Simulation summary

We ran QSGW on hexagonal sodium antimonide (P63/mmc) and found that its computed band gap is 1.65 eV. In experiments on it, the band gap is 1.1 eV (α).
When Zr3TiP2S4 (Pm) is calculated with HSE06+D3(BJ), the volume is 18.9 Å^3/atom.
When Sc3FeO (Pm-3m) is calculated with HSE12, the maximum site-projected spin moment is 3.309 Bohr magnetons.
We ran r2SCAN on Cu8Al (I4/mmm) and found that its volume is 11.7 Å^3/atom.
We ran HSE06 on SnSTe (I212121) and found that its computed band gap is 1.93 eV.
When Ga2BP3 (P3m1) (-0.75% biaxial strain in the (0001) plane) is calculated with r2SCAN, the computed direct band gap is 1.229 eV.
When molybdenum pentafluoride (C2/c) is calculated with rVV10, the E_f is -2.53 eV per atom. Measurements on MoF5 (C2/m) find a formation enthalpy of -1387 kJ/mol (alkaline hydrolysis calorimetry).
We ran r2SCAN on SnGe3O8 (Cmmm) (remark: without LO-TO splitting) and found that its ω_max(Γ) is 839 cm-1.
When Zr2Co3Al (R-3m) is calculated with MS-B86bl, the volume is 14.2 Å^3/atom.
When Ta3VW4 (P4/mmm) is calculated with optB88-vdW, the mean density of states in a window of roughly ±0.2 eV centred on EF is 0.740 states/eV per atom.
We ran rev-vdW-DF2 on IrO2 (P42/mnm) and found that its lowest Γ-point phonon frequency excluding acoustic modes (imaginary reported as negative) is 182.9 cm-1.
We ran optB88-vdW on Ti7VC4 (R3m) and found that its computed band gap is 0.00 eV.
We ran mBEEF on Ba4ClF7 (Pm) and found that its volume is 21.3 Å^3/atom.
We ran PET-OMAD-S (machine-learned potential) on MgSnZn2Te4 (I-4) and found that its single-crystal elastic constant C11 is 48.54 GPa, its single-crystal elastic constant C12 is 36.10 GPa, its single-crystal elastic constant C13 is 31.77 GPa, its single-crystal elastic constant C33 is 41.45 GPa and its single-crystal elastic constant C44 is -16.93 GPa.
We ran MACE-MPA-0 (machine-learned potential) on InAl2 (R-3m) (remark: without LO-TO splitting) and found that its ω_max(Γ) is 219 cm-1.
We ran HSE06 on double perovskite Ba2YSbO6 and found that its computed band gap is 5.75 eV.
We ran PET-OMAD-S (machine-learned potential) on Pd2AgZn (Fm-3m) (at 4 GPa) and found that its lowest Γ-point phonon frequency excluding acoustic modes (imaginary reported as negative) is 154.6 cm-1.
We ran r2SCAN on AuCd-type MoPt (+1.2% shear strain between [010] and [001]) and found that its computed band gap is 0.00 eV.
We ran LDA on HBr phase III (Cmc21) (at 1 GPa) and found that its volume is 17.1 Å^3/atom. As measured, HBr (Cmc21) at ambient pressure has a volume of 23.36 Å³/atom (diffraction).
We ran PBEsol on BaSi3In (Fmm2) and found that its mean density of states in a window of roughly ±0.4 eV centred on EF is 0.351 states/eV per atom.
We ran r2SCAN on SrCaAuSb (F-43m) and found that its volume is 28.5 Å^3/atom.
When ZrAuCu (I4mm) is calculated with LDA, the E_f is -0.40 eV per atom.
We ran HSE06 on Ba3OS2 (P-3m1) (+2.4% uniaxial strain along [1-100], other dimensions held) and found that its computed band gap is 3.08 eV.
We ran PBEsol on LuKO2 (R-3m) (remark: without LO-TO splitting) and found that its ω_max(Γ) is 521 cm-1.